{"formula": "Au", "sg": "Fm-3m", "xc": "GGA-PBE", "density of states within about 0.2 eV of the Fermi level [states/eV per atom]": 0.294, "mean Fermi velocity [10⁵ m/s]": 13.13, "shear modulus (Hill average) [GPa]": 20.81, "Young's modulus (Hill average) [GPa]": 59.62, "elastic constant C11 [GPa]": 163.3, "elastic constant C12 [GPa]": 138.8, "measured": "shear modulus = 28.5 GPa (fcc), Young's modulus = 74.5 GPa (electrodeposit), C11 = 186 GPa (single crystal, 298 K, adiabatic), C12 = 157 GPa (single crystal, 298 K, adiabatic)"}
{"formula": "calcium tin oxide", "sg": "No. 160", "xc": "MACE-MPA-0+D3(BJ) (machine-learned potential)", "energy of formation [eV per atom]": -2.4}
{"formula": "FePtNi6", "sg": "P4/mmm", "case": "+1.12% shear strain between [100] and [001]", "xc": "GGA-PBE", "net moment [μB per atom]": 0.9}
{"formula": "LiAuCl2", "sg": "No. 166", "xc": "r²SCAN", "density [g/cm³]": 5.889, "mean distance to the nearest neighbour [Å]": 2.639, "lattice constant a [Å]": 3.739, "mean distance from the Au site to its 6 nearest neighbours [Å]": 2.794}
{"formula": "hafnium monocarbide", "sg": "No. 194", "xc": "revTPSS", "density of states within about 0.2 eV of the Fermi level [states/eV per atom]": 0.084}
{"formula": "Ag2Au2OSe", "sg": "Amm2", "xc": "SevenNet-0 (machine-learned potential)", "volume [Å³ per atom]": 22}
{"formula": "La3Si2N3O4", "sg": "No. 71", "xc": "GGA-PBE", "hole mass (harmonic mean over directions) [m_e]": 0.950}
{"formula": "SiH", "sg": "P-3m1", "case": "-1% biaxial strain in the (0001) plane", "xc": "PET-MAD-S 1.6+D3(BJ) (machine-learned potential)", "volume [Å³ per atom]": 16, "measured": "unstrained SiH (P-3m1): volume = 17.15 Å³/atom (diffraction)"}